Calculated properties

Crystal	Symmetry	Case	Theory	Remark	Result	lab value
rutile-type manganese difluoride	-	neutral Mn vacancy defect, 24 atoms/cell	PBE0	-	calculated electronic gap between occupied and empty levels 1.375 eV; total magnetization of the cell 3.002 Bohr magnetons; highest spin magnetic moment among all atomic sites 4.654 Bohr magnetons	-
NbAs	I41md	(100) surface, 6.9 Å film	PET-OMat-S (machine-learned potential)	-	E_surf 2.14 J m-2	-
monoclinic Sc3In2N5	C2/m, no. 12	-	DFT-PBE	-	ΔHf -0.99 eV per atom	-
monoclinic Ca4Se3SO12	Pm, no. 6	-	DFT-PBE	-	ΔHf -1.95 eV per atom	-
orthorhombic MgCd3O4	Amm2, no. 38	(010) surface, 8.7 Å thick	optB88-vdW	doubtful: it includes the strain energy of another functional's geometry	E_surf 2.06 J m-2	-
rhombohedral MgZn4O5	R3m, no. 160	neutral O vacancy defect (site 1 of 5), 30 atoms/cell	DFT-PBE	-	average outward relaxation of the first-neighbor shell around the defect -0.113 Å; maximum host-atom displacement Δr_max 0.167 Å	-
orthorhombic germanium monoselenide	-	2D sheet, 2L	rev-vdW-DF2	-	E_vac − E_CBM 3.72 eV	GeSe (Pnma): electron affinity = 4.27 eV (ionisation energy less the band gap)
rock-salt silver(I) chloride	-	(001) surface, 16.3 Å thick	PW91	-	E_vac − E_VBM 5.55 eV	AgCl (Fm-3m): ionisation energy = 7.55 eV (UPS)
orthorhombic TaSi2C2Sn	Imm2, no. 44	N-on-C substitution (next to 4 Si), N doping level: 25%	TPSS	-	N(E) within ~0.4 eV of EF 0.201 states/eV per atom	-
β-hafnium nitride iodide	-	2D sheet, 1 monolayer	DFT (LDA)	-	reciprocal of the direction-averaged inverse hole effective mass 0.420 m_0	-
hexagonal NbWS4	P-6m2, no. 187	neutral Nb vacancy defect, 24-site supercell, all Δμ = 0 relative to the elemental phases	vdW-DF-C09	doubtful: it includes the strain energy of another functional's geometry	formation energy E_f 5.61 eV	-
HfNbS4	P-3m1	Ta substituting for Hf, 1 in 4	PBE+D3(BJ)	doubtful	N(E) within ~0.4 eV of EF 0.409 states/eV per atom	-
tetragonal SnCuO2	P4mm, no. 99	2D sheet, 4L	r²SCAN+D3(BJ)-ATM	-	density of states at the Fermi energy 0.211 states/eV per atom	-
rhombohedral MgZnO2	R3m, no. 160	-	DFT-HSE06	-	calculated smallest valence-to-conduction band gap at the same k-point 3.079 eV	MgZnO2 (alloy, P63mc): band gap = 4.5 eV (film)
Pt4Tl2Bi3I3	Cm	sheet, 1 layer	DFT-HSE06	-	calculated band-gap energy 1.80 eV	-
Ca2CuO2Br2	I4/mmm	sheet, 2 layers	RPBE	-	N(E) within ~0.2 eV of EF 0.122 states/eV per atom	-
monoclinic Pt2PdNiSi4	Pm, no. 6	Cu-on-Ni substitution, substituted fraction x = 1/4	RPBE	doubtful: it includes the strain energy of another functional's geometry	ΔE_sub 1.16 eV	-
trigonal HfSiC2	P3m1, no. 156	-	HSE03	-	calculated largest eigenvalue gap in the neighborhood of the Fermi level 1.328 eV; calculated electronic gap between occupied and empty levels 1.328 eV	-
tetragonal CsAs4F13	I-4, no. 82	neutral F vacancy defect (site 2 of 4), 36 atoms/cell	DFT-PBEsol	-	average outward relaxation of the first-neighbor shell around the defect -0.191 Å; maximum host-atom displacement Δr_max 0.203 Å	-
orthorhombic TiWGe2Si2	F222, no. 22	-	DFT-PBE	doubtful: it includes the strain energy of another functional's geometry	ΔHf -0.23 eV per atom	-
orthorhombic Sn2SiGeO8	Pmmm, no. 47	-	MACE-MPA-0 (machine-learned potential)	-	volume 10.8 Å³ per atom	-
monoclinic Ta4NbC5	C2/m, no. 12	(100) surface, 9.1 Å thick	vdW-DF-C09	-	calculated band-gap energy 0.00 eV	-
LiScO2	P41212	(001) surface, 9.9 Å film	MACE-MPA-0 (machine-learned potential)	-	E_surf 1.18 J m-2	-
hexagonal WMoTe4	P-6m2, no. 187	-	DFT-HSE06	-	calculated largest eigenvalue gap in the neighborhood of the Fermi level 1.195 eV; calculated electronic gap between occupied and empty levels 1.195 eV	-
trigonal CaAl2Ge2	P-3m1, no. 164	(10-11) surface, 13.0 Å thick	DFT-PBE	-	calculated band-gap energy 0.00 eV	-
rhombohedral RbLaF4	R-3m, no. 166	(11-20) surface, 6.2 Å thick	DFT (LDA)	-	calculated smallest valence-to-conduction band gap at the same k-point 5.722 eV	-
chalcopyrite CuInSe2	I-42d	(110) surface, 6.1 Å film	PET-OMAD-S (machine-learned potential)	-	E_surf 0.35 J m-2	-
rhombohedral GeSb2Se4	R3m, no. 160	2D sheet, 1 monolayer	rev-vdW-DF2	-	ΔHf -0.20 eV per atom	-
cubic cadmium(II) selenide	F-43m, no. 216	(110) surface, 8.8 Å thick	DFT (LDA)	-	E_vac − E_CBM 4.70 eV	CdSe (wurtzite, P63mc): electron affinity = 4.95 eV (300 K)
orthorhombic titanium orthosilicate	Imm2, no. 44	-	DFT-PBEsol	-	a-axis length 5.613 Å; b-axis lattice constant 9.609 Å; cell length c 9.374 Å; volumetric mass density 1.839 g/cm³; mean nearest-neighbour (NN) spacing 1.668 Å; shortest nearest-neighbor distance 1.620 Å	-
tetragonal Al2Cd	I4/mmm, no. 139	(100) surface, 6.1 Å thick	DFT-PBE	-	N(E) within ~0.2 eV of EF 0.469 states/eV per atom	-
monoclinic GaAl6As5Sb2	Cm, no. 8	neutral Al vacancy defect (site 2 of 6), 42 atoms/cell	DFT-r2SCAN	doubtful: the moment doesn't fit the electron count, so bands are partly filled on this k-mesh	total magnetization of the cell 0.518 Bohr magnetons; highest spin magnetic moment among all atomic sites 0.150 Bohr magnetons	-